Computed values

With DFT (PBEsol), we obtain for the point defect Ti_V in TaVO₅ (Pnma) (1 in 4) (remark: doubtful) a calculated widest gap near the Fermi level of 2.243 eV.

With r2SCAN+D3(BJ)-ATM, we obtain for Cl substituting for O (next to 1 Al, 1 Ga and 2 Sc) in Sc2GaAlO6 (Cm) (1 in 24) a calculated widest gap near the Fermi level of 2.765 eV and a calculated gap between filled and empty levels of 0.366 eV.

With HSE06 hybrid DFT, we obtain for the neutral point defect Va_Al in ordered Ga₀.₂₅Al₀.₇₅N (P4̄3m) (32-atom cell) a calculated widest gap near the Fermi level of 2.324 eV, a calculated gap between filled and empty levels of 1.177 eV, a net spin moment of the cell of 3 μB and a largest spin moment on one atom of 0.475 μB. As measured, Ga0.25Al0.75N (alloy, wurtzite, P63mc) has a band gap of 5.25 eV (film, 300 K, deep-UV photoluminescence).

Calculations on a neutral O vacancy (site 3 of 3) in KLaTi2O6 (P4/mmm) (40-atom cell) with DFT (PBEsol) (remark: doubtful: the moment doesn't fit the electron count, so bands are partly filled on this k-mesh) yield a calculated widest gap near the Fermi level of 2.257 eV and a calculated gap between filled and empty levels of 0.000 eV.

With PBE0, we obtain for InGa₃TeSe₃ (P3m1) a calculated widest gap near the Fermi level of 1.300 eV and a calculated gap between filled and empty levels of 1.300 eV.

Calculations on the neutral point defect Te_Sb (next to 6 Te) in a sheet of Bi₂Sb₂SeTe₅ (20-atom cell) with HSE06 hybrid DFT yield a calculated widest gap near the Fermi level of 0.465 eV and a calculated gap between filled and empty levels of 0.000 eV.

With PBEsol0, we obtain for Se substituting for Cl in vacancy-ordered double perovskite Rb2PtCl6 (Fm-3m) (4.17% Se) (remark: doubtful) a calculated widest gap near the Fermi level of 2.048 eV.

Calculations on the neutral point defect N_C in Cs₂LiIrC₆N₆ (Fm3̄m) (32-atom cell) with HSE06 hybrid DFT (remark: doubtful: the cell's symmetry or starting geometry may have kept it from a lower structure) yield a calculated widest gap near the Fermi level of 4.526 eV and a calculated gap between filled and empty levels of 1.768 eV.

Calculations on In substituting for Cd (site 3 of 3) in Cd3ZnS2Se2 (Pm) (1 in 12) with WC yield a calculated widest gap near the Fermi level of 0.566 eV and a calculated gap between filled and empty levels of 0.000 eV.

With DFT (PBEsol), we obtain for MgMnO₂ (C2/m) a calculated widest gap near the Fermi level of 0.983 eV and a calculated gap between filled and empty levels of 0.983 eV.

With HSE06 hybrid DFT, we obtain for the point defect Be_B in zinc-blende BP (1 in 27) a calculated widest gap near the Fermi level of 1.804 eV and a calculated gap between filled and empty levels of 0.000 eV. When undoped BP (zinc blende, F-43m) is measured, the band gap is 2.0 eV.

With HSE06@PBE, we obtain for the neutral point defect Va_O (site 3 of 4) in ordered Cd₀.₂₅Mg₀.₇₅O (Pm) (32-atom cell) a calculated widest gap near the Fermi level of 2.647 eV and a calculated gap between filled and empty levels of 2.647 eV.

With r2SCAN meta-GGA, we obtain for P substituting for Sn in SnSi3C4 (P-43m) (1 in 4) a calculated widest gap near the Fermi level of 1.751 eV and a calculated gap between filled and empty levels of 0.000 eV.

Calculations on the neutral point defect Va_Te (site 1 of 3) in As₂Te₃ (C2/m) (30-atom cell) with HSEsol (remark: doubtful: the step to a band edge, which was taken from another method's bands, may not hold here) yield a calculated widest gap near the Fermi level of 0.413 eV and a calculated gap between filled and empty levels of 0.294 eV. Experimentally, undoped As2Te3 (C2/m) has a band gap of 1.0 eV (298 K).

Calculations on an ultrathin sheet of WSSe with r2SCAN meta-GGA yield a calculated widest gap near the Fermi level of 1.962 eV and a calculated gap between filled and empty levels of 1.962 eV.

With DFT-LDA, we obtain for the point defect As_Se (site 2 of 3) in a sheet of Sb₂Se₃ (5.56% As) a calculated widest gap near the Fermi level of 0.682 eV and a calculated gap between filled and empty levels of 0.000 eV.

Calculations on HfSn3S8 (Cm) with optB86b-vdW yield a calculated widest gap near the Fermi level of 0.308 eV and a calculated gap between filled and empty levels of 0.308 eV.

With HSE06 hybrid DFT, we obtain for the point defect In_Zn in ZnGa₂Se₄ (I4̄) (under +3% of biaxial strain in the (001) plane, 1 in 5) a calculated widest gap near the Fermi level of 1.671 eV, a calculated gap between filled and empty levels of 0.000 eV and a largest spin moment on one atom of 0.113 μB. In experiments on undoped ZnGa2Se4 (defect chalcopyrite, I-4), the band gap is 2.2 eV (298 K, approximate).

With PBE0@PBE, we obtain for the neutral point defect Csᵢ in CsGaS₂-mC16 (32-atom cell) a calculated widest gap near the Fermi level of 2.268 eV, a calculated gap between filled and empty levels of 1.669 eV, a net spin moment of the cell of 1 μB and a largest spin moment on one atom of 0.202 μB.

With r2SCAN meta-GGA, we obtain for the neutral point defect Va_Hf in ordered Hf₀.₅Zr₀.₅Se₂ (I4̄m2) (30-atom cell) a calculated widest gap near the Fermi level of 0.448 eV and a calculated gap between filled and empty levels of 0.000 eV.

Calculations on InGa₃Se₃S (P3m1) with rev-vdW-DF2 yield a calculated widest gap near the Fermi level of 0.629 eV and a calculated gap between filled and empty levels of 0.629 eV.

Calculations on 2H-WTe₂ with vdW-DF-C09 yield a calculated widest gap near the Fermi level of 0.731 eV and a calculated gap between filled and empty levels of 0.731 eV. In the lab, WTe2 (1T' monolayer, Pmn21) shows a band gap of 0.06 eV (monolayer, film, ARPES).

Calculations on the point defect P_Te in Te₂Se (P1) (1 in 18) with DFT-LDA yield a calculated widest gap near the Fermi level of 0.214 eV and a calculated gap between filled and empty levels of 0.000 eV.

With PBE0, we obtain for 3C-SiC (F-43m) a calculated widest gap near the Fermi level of 2.915 eV and a calculated gap between filled and empty levels of 2.915 eV. Experimentally, SiC (F-43m) has a band gap of 2.3 eV (β, sphalerite, 298 K).

Calculations on Zn substituting for Al (site 1 of 3) in InAl3N4 (P3m1) (1 in 12) with optB86b-vdW yield a calculated widest gap near the Fermi level of 1.490 eV and a calculated gap between filled and empty levels of 0.000 eV.

Calculations on GaAs (I4̄m2) (under -3% of biaxial strain in the (001) plane) with DFT (PBE) yield a calculated widest gap near the Fermi level of 0.491 eV and a calculated gap between filled and empty levels of 0.491 eV. In experiments on unstrained GaAs (cubic, F-43m), the band gap is 1.42 eV (direct).

Calculations on HfTiS4 (Pc) with GLLB-SC yield a calculated widest gap near the Fermi level of 1.263 eV and a calculated gap between filled and empty levels of 1.263 eV.

With r2SCAN0, we obtain for ordered Hf₀.₅Ti₀.₅O₂ (Pmma) a calculated widest gap near the Fermi level of 4.604 eV and a calculated gap between filled and empty levels of 4.604 eV. Measurements on Hf0.5Ti0.5O2 (orthorhombic, Pbcn) find an optical gap of 3.42 eV (nanostructure, nanocrystalline sputtered film, allowed indirect transition, optical transmission).

Calculations on the neutral point defect Va_P in B₂NP (R3m) (28-atom cell) with WC (remark: doubtful) yield a calculated widest gap near the Fermi level of 0.939 eV.

Calculations on the neutral point defect Sᵢ in tungstenite (WS₂) (P6₃/mmc) (24-atom cell) with PBE0 yield a calculated widest gap near the Fermi level of 2.179 eV and a calculated gap between filled and empty levels of 2.179 eV. As measured, undoped WS2 (P63/mmc) has a band gap of 1.3 eV (approximate).

Calculations on the point defect Ga_Si in alpha-quartz SiO₂ (1 in 9) with r2SCAN+D3(BJ) yield a calculated widest gap near the Fermi level of 5.659 eV and a calculated gap between filled and empty levels of 0.000 eV. In the lab, undoped SiO2 (hexagonal, P3121) shows a band gap of 8.9 eV (direct).

Calculations on the neutral point defect Va_O (site 3 of 4) in MgCdZn₄O₆ (P2/m) (24-atom cell) with PBE0@PBE yield a calculated widest gap near the Fermi level of 1.674 eV and a calculated gap between filled and empty levels of 1.674 eV.